In2W3O12 (Pbcn)
functional: DD-RSH-CAM
calculated band gap: 8.6 eV

trigonal Pt7Ge2Si2 (P3m1), constrained to the Ir7Ge2Si2 lattice
functional: r²SCAN+rVV10
density of states within about 0.4 eV of the Fermi level: 0.311 states/eV per atom

rhombohedral sodium lithium tin chloride NaLiSn2Cl6 (R3)
functional: MACE-MPA-0 (machine-learned potential)
energy of formation: -1.4 eV per atom

monoclinic ZrTi6C2N5 (Cm), uniaxial strain ∥ [010]: -1%
functional: r²SCAN
lattice constant a: 9.704 Å
lattice constant b: 4.272 Å
lattice constant c: 6.880 Å
density: 5.559 g/cm³
mean distance to the nearest neighbour: 2.105 Å
shortest distance from Ti to its first shell of neighbours: 2.069 Å

tetragonal gold copper zirconium telluride Au2CuZrTe4 (I-42m)
functional: optB88-vdW
remark: doubtful: it includes the strain energy of another functional's geometry
energy of formation: -0.2 eV per atom

TiIrCoPt (F-43m)
functional: MACE-MPA-0 (machine-learned potential)
lowest optical phonon at the zone centre (negative if imaginary): 101.4 cm⁻¹

monoclinic NaLiLuSbS4 (P2/m)
functional: HSE
energy of formation: -1.3 eV per atom

Cu3Au-type Pt3Sn, uniaxial strain ∥ [111]: -1%
functional: vdW-DF-cx
volume: 16 Å³ per atom
expt.: unstrained Pt3Sn (Pm-3m): volume 16.00 Å³/atom (diffraction)